DFT results

Formula, Space group, Case, Method, Average volume per atom [Å^3/atom], lab value
C₂₀H₁₇N₃O₃, #1, P = 0.5 GPa, HSE06+D3(BJ), 9.3, "C20H17N3O3 (P1) at ambient pressure: volume = 10.45 Å³/atom (293 K, diffraction)"
TaCo2Al5, I4/mmm, at 6 GPa, HSE, 13.0, -
Al4ZrGeO10, Amm2, -, GGA-PBEsol, 10.6, -
AsLiMgO₄, #82, -, HSEsol, 12.9, -